Calculated properties

scandium aluminate (ScAlO3) (space group C2/m)
functional: DFT-PBEsol
remark: doubtful
hole conductivity effective mass (directional harmonic mean): 2.181 mₑ

PdSeS (space group Pca2_1), (100)-oriented surface, d_slab = 11.4 Å
functional: DFT-PBEsol
surface energy per unit area: 0.78 J/m^2

WMoS4 (space group P-6m2), substitutional Nb on the W site (NbW), site fraction 1/4
functional: PBE+D3(BJ)
theoretical maximum gap around the Fermi energy: 0.445 eV
theoretical energy gap between occupied and unoccupied states: 0.000 eV
measured: undoped WMoS4 (alloy, P63/mmc): band gap 1.4 eV (photoluminescence at ambient conditions)

hafnium oxide (HfO2) (space group P4_2/nmc), (100)-oriented surface, d_slab = 3.5 Å
functional: DFT (LDA)
VBM depth below vacuum: 6.34 eV

rock-salt zirconium nitride (space group Fm-3m)
functional: DFT-PBEsol
remark: doubtful: it includes the strain energy of another functional's geometry
ΔH_f: -1.96 eV/atom
measured: formation enthalpy -368.4 kJ/mol (B1)

Sc2InAl3N6 (space group P31m), substitutional O on the N site (ON) (next to 3 Al and 1 In), site fraction 1/18
functional: DFT-PBEsol
energy of substitution: -1.33 eV

WSeTe, neutral vacancy on the Te sublattice (VTe) in a sheet, 36 atoms per supercell
functional: HSE06@PBE
remark: doubtful
CBM depth below vacuum: 3.88 eV

B2 IrAl (space group Pm-3m), neutral Ir vacancy, 32-atom cell
functional: rev-vdW-DF2
remark: doubtful
density of states N(E) averaged over approximately E_F ± 0.4 eV: 0.198 states/eV per atom

Mg3ZnO4 (space group P4/mmm), (110)-oriented surface, d_slab = 6.3 Å
functional: r2SCAN+D4
CBM depth below vacuum: 1.95 eV

CuSe2 (space group Pa-3), (001) surface, 12.1 Å film
functional: DFT (LDA)
remark: doubtful: it includes the strain energy of another functional's geometry
surface energy per unit area: 0.37 J/m^2

InGaAs2 (space group P3m1), (11-20)-oriented surface, d_slab = 10.4 Å
functional: r2SCAN0
theoretical bandgap energy: 2.43 eV
measured: Ga0.5In0.5As (alloy, F-43m): band gap 0.72 eV (polycrystal, 300 K, direct, n = 5e16 to 2.5e18 cm-3, photoconductivity)

chalcopyrite AgInSe2 (space group I-42d), (110) surface, 10.9 Å film
functional: DFT-HSE06
VBM depth below vacuum: 6.25 eV

Li2Fe2PAs (space group P4mm), neutral Li-on-P antisite defect (LiP), 24 atoms per supercell
functional: DFT (LDA)
density of states N(E) averaged over approximately E_F ± 0.4 eV: 0.574 states/eV per atom
spin polarisation in the vicinity of the Fermi level: -32.97 %
M_tot per cell: 5.904 μB
largest single-site spin moment (m_max): 1.588 μB

SRO (SrRuO3) (space group Cmcm), neutral vacancy on the Ru sublattice (VRu), 30-atom simulation cell, with respect to the elemental phases
functional: MACE-MPA-0 (machine-learned potential)
formation enthalpy: 1.81 eV

Zn3CdTeSe2S (space group Cm)
functional: DFT-r2SCAN
hole conductivity effective mass (directional harmonic mean): 0.294 mₑ
enthalpy of mixing ΔH_mix from the P-42m end members Zn4TeSe2S and Cd4TeSe2S: 13.29 meV atom⁻¹

chalcopyrite cadmium germanium phosphide, (110)-oriented surface, d_slab = 4.0 Å
functional: DFT-r2SCAN
CBM depth below vacuum: 4.39 eV
measured: CdGeP2 (chalcopyrite, I-42d): electron affinity 3.98 eV